When TiRuTe [F-43m] is calculated with r2SCAN, the C44 is 58.16 GPa, the isotropic Poisson ratio (VRH) is 0.333, the aggregate compressional wave velocity VP is 5.413 km s⁻¹, the vt (polycrystal) is 2.710 km s⁻¹ and the Debye temperature (elastic) is 339.8 K.

We ran PET-OMat-S (machine-learned potential) on Zr3Sn3N8 [R3] and found that its C44 is 30.60 GPa, its isotropic Poisson ratio (VRH) is 0.374, its aggregate compressional wave velocity VP is 5.396 km s⁻¹, its vt (polycrystal) is 2.424 km s⁻¹ and its Debye temperature (elastic) is 323.8 K.

We ran PET-OMat-S (machine-learned potential) on wurtzite ZnTe and found that its C44 is 17.46 GPa, its isotropic Poisson ratio (VRH) is 0.280, its aggregate compressional wave velocity VP is 3.558 km s⁻¹, its vt (polycrystal) is 1.966 km s⁻¹ and its Debye temperature (elastic) is 210.9 K. Experiment gives ZnTe (F-43m) a Poisson's ratio of 0.3, a longitudinal speed of sound of 3.8 km/s (298 K) and a Debye temperature of 225 K (from low-temperature elastic constants, on a single crystal).

We ran MACE-MPA-0 (machine-learned potential) on the hafnium niobium carbide HfNbC₂ [#123] and found that its C44 is 169.3 GPa, its isotropic Poisson ratio (VRH) is 0.231, its aggregate compressional wave velocity VP is 7.418 km s⁻¹, its vt (polycrystal) is 4.386 km s⁻¹ and its Debye temperature (elastic) is 632.3 K.